First-principles data

formula  symmetry  system  method  remark  result  experimental value
Al2InGaTeSe3  Cm, #8  isolated sheet, 4-layer-thick film  PBE+D3(BJ)  doubtful  CBM depth below vacuum 4.60 eV  -
LaP5  P21/m  -  PBEsol  -  length of lattice vector a 4.630 Å; unit-cell parameter b 9.609 Å; c lattice constant 5.634 Å  a = 4.885, b = 9.673, c = 5.577 Å (diffraction, on the paper's own axes)
CdHgBr2I2  P-4m2, #115  S substitutional on I (S_{I}), 1/8 substitution  PBE+D3(BJ)  -  substitution energy 1.96 eV  -
Nb2Sn2S5ClSe2  Cm  far pair  PBE  -  average DOS within approximately ±0.4 eV of the Fermi level 0.416 states/eV per atom  -